{"compound": "Mg7Y3Ru", "space_group": "P63/mmc", "system": "Ta substituting for Y, 1 in 12", "method": "r²SCAN", "unit-cell parameter a [Å]": 10.15, "unit-cell parameter c [Å]": 6.014, "⟨dNN⟩ (dopant site, 2-fold coordination) [Å]": 2.452, "volume change per atom [%]": -1.649}
{"compound": "Cu2ZnAsS4", "space_group": "I-42m", "system": "substitutional Cl impurity at the S site, 1 in 16", "method": "r²SCAN", "unit-cell parameter a [Å]": 5.347, "unit-cell parameter c [Å]": 10.87, "⟨dNN⟩ (dopant site, 4-fold coordination) [Å]": 2.579, "volume change per atom [%]": 0.396}
{"compound": "InGa2AlSb4", "space_group": "I-4", "method": "r²SCAN", "unit-cell parameter a [Å]": 6.255, "unit-cell parameter c [Å]": 12.47}
{"compound": "chalcopyrite copper aluminum selenide", "system": "substitutional As impurity at the Cu site, 12.5% As", "method": "HSE06", "unit-cell parameter a [Å]": 5.662, "unit-cell parameter c [Å]": 11.16, "⟨dNN⟩ (dopant site, 4-fold coordination) [Å]": 2.660, "volume change per atom [%]": 1.937}
{"compound": "Si5CGe4", "space_group": "P1", "system": "substitutional Sb impurity at the Ge site (site 4 of 4), 1 in 12", "method": "r²SCAN", "unit-cell parameter a [Å]": 3.808, "unit-cell parameter b [Å]": 5.306, "unit-cell parameter c [Å]": 10.05, "⟨dNN⟩ at the dopant site [Å]": 2.185, "volume change per atom [%]": 1.884}
{"compound": "wurtzite-derived Zn3MoN4", "system": "substitutional As impurity at the N site (site 2 of 3), 1 in 16", "method": "HSE06", "unit-cell parameter a [Å]": 6.604, "unit-cell parameter b [Å]": 5.680, "unit-cell parameter c [Å]": 5.406, "⟨dNN⟩ (dopant site, 4-fold coordination) [Å]": 2.351, "volume change per atom [%]": 3.966}
{"compound": "Zr2PdAl", "space_group": "P4/mmm", "method": "r²SCAN", "unit-cell parameter a [Å]": 3.037, "unit-cell parameter c [Å]": 8.055}
{"compound": "AuAsTe", "space_group": "C2/m", "method": "r²SCAN", "unit-cell parameter a [Å]": 11.79, "unit-cell parameter b [Å]": 3.861, "unit-cell parameter c [Å]": 6.986, "theoretical density [g/cm³]": 8.604, "average nearest-neighbour interatomic distance [Å]": 2.554, "interaxial angle β in the conventional cell [deg]": 104.1}
{"compound": "Sr3Sc4O9", "space_group": "R3", "system": "substitutional Pb impurity at the Sc site (site 2 of 4), 1 in 8", "method": "r²SCAN", "unit-cell parameter a [Å]": 5.730, "unit-cell parameter c [Å]": 23.83, "⟨dNN⟩ (dopant site, 6-fold coordination) [Å]": 2.367, "volume change per atom [%]": 3.088}
{"compound": "Rb2PdCl4F2", "space_group": "C2/m", "system": "substitutional Cs impurity at the Rb site, 1 in 8", "method": "r²SCAN", "unit-cell parameter a [Å]": 11.91, "unit-cell parameter b [Å]": 6.819, "unit-cell parameter c [Å]": 6.947, "⟨dNN⟩ at the dopant site [Å]": 3.007, "volume change per atom [%]": 1.713}
{"compound": "Fe2Al3Si", "space_group": "Fd-3m", "system": "substitutional Au impurity at the Fe site, 1 in 8", "method": "r²SCAN", "remark": "doubtful: the cells may be in different spin or electronic states, so their differences needn't come from the stated change", "unit-cell parameter a [Å]": 10.82, "⟨dNN⟩ (dopant site, 12-fold coordination) [Å]": 2.688, "volume change per atom [%]": 4.388}
{"compound": "KBaSb", "space_group": "F-43m", "method": "HSE06", "unit-cell parameter a [Å]": 8.243, "theoretical density [g/cm³]": 3.536, "average nearest-neighbour interatomic distance [Å]": 3.569, "minimum atomic pair distance r_min [Å]": 3.569}
{"compound": "La8AsTe4S3", "space_group": "R-3m", "system": "Br substituting for S, 1 in 6", "method": "r²SCAN", "unit-cell parameter a [Å]": 8.760, "unit-cell parameter c [Å]": 22.03, "⟨dNN⟩ (dopant site, 6-fold coordination) [Å]": 3.121, "volume change per atom [%]": 0.774}
{"compound": "cesium sodium iron chloride double perovskite", "space_group": "Fm-3m", "method": "HSE06", "unit-cell parameter a [Å]": 10.45, "theoretical density [g/cm³]": 3.245, "average nearest-neighbour interatomic distance [Å]": 2.703, "minimum atomic pair distance r_min [Å]": 2.401, "experimental value": "a = 10.278 Å (30 K, neutron powder diffraction)"}
{"compound": "Sn3Sb2Se6", "space_group": "P-31m", "system": "substitutional Cu impurity at the Sn site (site 2 of 2), 1 in 9", "method": "r²SCAN", "unit-cell parameter a [Å]": 7.056, "unit-cell parameter c [Å]": 7.230, "⟨dNN⟩ (dopant site, 6-fold coordination) [Å]": 2.785, "volume change per atom [%]": -2.190}
{"compound": "Mg3HgS4", "space_group": "Cmmm", "method": "r²SCAN", "unit-cell parameter a [Å]": 7.487, "unit-cell parameter b [Å]": 10.64, "unit-cell parameter c [Å]": 3.750}